r2SCANh predicts that C14 ScFe₂ has a spin moment of scandium of 0.83 μ_B and a spin moment of iron of 2.86 μ_B. r2SCAN0 predicts that Sc₂Co (space group I4/mcm, no. 140) has a spin moment of scandium of 0.45 μ_B and a spin moment of cobalt of 1.83 μ_B. vdW-DF-cx predicts that Sc2Al (space group P63/mmc) has a spin moment of scandium of 0.00 μ_B. HSEsol predicts that cubic Laves phase ScCo₂ has a spin moment of scandium of 0.40 μ_B and a spin moment of cobalt of 1.89 μ_B. r2SCAN+rVV10 gives ScNi2 (space group Fd-3m) a spin moment of scandium of 0.00 μ_B and a spin moment of nickel of 0.00 μ_B. Measurements on Sc3In (P63/mmc) find an ordered moment of 0.051 μB (for Sc, magnetisation). rev-vdW-DF2 gives hexagonal Sc₃In a spin moment of scandium of 0.32 μ_B.